Calculated properties

Yb2Ti2O7 (Fd-3m) by PBE0 → average volume per atom 11 Å3/atom; vs measured: volume 11.48 Å³/atom (293 K, diffraction)
Al3Pt2 (P-3m1) by r²SCAN+D4 → average volume per atom 16 Å3/atom
zinc-blende cadmium(II) sulfide (F-43m) by MS2 → average volume per atom 25 Å3/atom; vs measured: volume 24.81 Å³/atom (diffraction)
Co2MnSn (Fm-3m) by HSEsol → average volume per atom 14 Å3/atom; vs measured: volume 13.57 Å³/atom (diffraction)
α-tungsten silicide by PET-OMATPES (a learned potential that was trained on r²SCAN), at its own relaxed structure and not DFT's → average volume per atom 13 Å3/atom; vs measured: volume 13.48 Å³/atom (diffraction)
claudetite (diarsenic trioxide) by HSEsol → average volume per atom 16 Å3/atom; vs measured: volume 15.74 Å³/atom (diffraction)
BaFeF4 (Cmc21) by DFT-PBEsol → average volume per atom 15 Å3/atom; vs measured: volume 15.33 Å³/atom (diffraction)
Sn3NaK3Se8 (P4/nbm) by RPBE → average volume per atom 36 Å3/atom